Task: estimate the HSE06@PBE result for a (10-10)-oriented surface of ordered Mg₀.₅Zn₀.₅O in R-3m (5.2 Å thick film).
Answer: EA 3.13 eV

Task: estimate the PBE result for a (11-20)-oriented surface of beryllium in P6₃/mmc (6.8 Å thick film).
Answer: density of states N(E) averaged over approximately EF ± 0.2 eV 0.117 states/eV per atom

Q: What does PBEsol give for a (100)-oriented surface of CaP₂Pd₂ in I4/mmm (4.1 Å thick film)?
A: The surface energy per unit area is 1.05 J/m^2.

Q: What does HSEsol give for a (100)-oriented surface of stishovite (silica) in P4₂/mnm (14.7 Å thick film)?
A: The ionisation energy is 9.99 eV.
In the lab, SiO2 (amorphous) shows an ionisation energy of 9.4 eV.

Task: estimate the PBEsol result for a (11-20)-oriented surface of rhombohedral cesium germanium chloride (11.6 Å thick film) (remark: doubtful: it includes the strain energy of another functional's geometry).
Answer: surface energy per unit area 0.09 J/m^2

Task: estimate the PBE result for a (110)-oriented surface of chalcopyrite copper indium diselenide in I-42d (6.2 Å thick film).
Answer: mean nearest-neighbor separation 2.440 Å, separation of the film's two opposite outermost atomic planes 4.588 Å and min. internuclear distance 2.364 Å

Q: What does PBE give for the v_Mn⁰ defect (next to 4 Mn and 4 Ru) in inverse Heusler Mn₂RuSi (32-site supercell) (remark: doubtful: the cells may be in different spin or electronic states, so their differences needn't come from the stated change)?
A: The avg. 1NN radial relaxation around the defect (+ outward, − inward) is -0.027 Å and the largest displacement of a host atom is 0.091 Å.

Q: What does PBEsol give for a (110)-oriented surface of Al₂CoIr in Fm-3m (4.1 Å thick film)?
A: The mean nearest-neighbor separation is 2.514 Å, the separation of the film's two opposite outermost atomic planes is 2.225 Å and the min. internuclear distance is 2.509 Å.

Q: What does r2SCAN give for the (100) surface of Ni2InBi in Pmn21 (6.1 Å film)?
A: The WF is 4.43 eV.

Q: What does PBE+rVV10L give for V substituting for Nb in Ti2NbN3 in I4/mmm (1 in 5)?
A: The density of states N(E) averaged over approximately EF ± 0.4 eV is 0.444 states/eV per atom.

Task: estimate the PBE+rVV10L result for a sheet of α-AgF2 in Pbca (2 layers).
Answer: theoretical Eg 0.00 eV
When bulk AgF2 (alpha-AgF2, Pbca) is measured, the band gap is 2.2 eV (ceramic, spectroscopic ellipsometry).

Task: estimate the PBE+D3(BJ) result for the (010) surface of Sb4SeTe5 in Cm (4.2 Å film).
Answer: ionisation energy 4.85 eV

Task: estimate the TPSS result for GeN₈Si₄Zr in Pm (remark: doubtful: it includes the strain energy of another functional's geometry).
Answer: enthalpy of mixing ΔH_mix from the P21/m end members GeSi₂N₄ and ZrSi₂N₄ 38.98 meV per atom

Q: What does SCAN give for N₆Nb₅V in P-6?
A: The density of states N(E) averaged over approximately EF ± 0.4 eV is 0.209 states/eV per atom.

Q: What does LDA give for BiCl₄Li in C2/m?
A: The theoretical Eg is 2.55 eV.

Task: estimate the PBE+D3(BJ) result for a nanosheet of Sb₂Se₂SnTe₂ in R3m (thickness 1 layer).
Answer: ΔHf -0.18 eV/atom